crystal & symmetry & system & measured & theory & result \\
\hline
PdCrO$_2$ & C2/m, #12 & uniaxial strain ∥ [010]: -1.5% & - & MACE-MPA-0 (machine-learned potential) & energy relative to the unstrained structure 1.451 meV per atom; tension-positive uniaxial stress -2.614 GPa \\
Hf$_3$S$_4$Se$_2$ & P-3m1, #164 & ordered P-3m1 structure with 17% unlike-atom pairs & - & HSE06@PBE & computed electronic band gap 0.88 eV \\
Li$_3$PS$_2$Se$_2$ & P-42m, #111 & ordered Cmm2 structure with 57% unlike-atom pairs & - & PBE & orientationally averaged effective hole mass (harmonic average) 1.899 m0; Hill-averaged shear modulus G$_H$ 12.18 GPa; Hill Young's modulus E$_H$ 32.12 GPa; highest Gamma-point phonon wavenumber of the calculated cell 521.7 cm^-1; Poisson's ratio ν$_H$ in the Hill approximation 0.319; polycrystalline longitudinal sound velocity 4.173 km/s \\
Ta$_2$Mo$_2$S$_7$Se & P3m1, #156 & biaxially strained by +1.5% in the (0001) plane & - & PBE+D3(BJ) & strain perpendicular to the (0001) plane -0.407 % \\
InGaAl2Se6 & Pm & - & - & PBE+D3(BJ) & computed electronic band gap 0.89 eV \\
sphalerite zinc telluride & - & biaxially strained by -1.2% in the (001) plane & unstrained ZnTe (F-43m): density 5.51 g/cm³ (300 K) & PBE & ρ$_{calc}$ 5.492 g/cm^3; avg. NN distance r$_{NN}$ 2.666 Å; smallest first-neighbour distance of zinc 2.666 Å; maximum first-shell Zn–neighbour separation r$_{max}$ 2.666 Å; strain perpendicular to the (001) plane 1.276 % \\
periclase (magnesium oxide) & - & biaxially strained by +1.5% in the (111) plane & unstrained MgO (Fm-3m): volume 9.34 Å³/atom (296 K, diffraction) & r2SCAN & volume per atom 9.5 Å³ per atom \\
FeB-type titanium monoboride & - & - & - & PBEsol & N(E) within ~0.4 eV of E$_F$ 0.531 states/eV per atom \\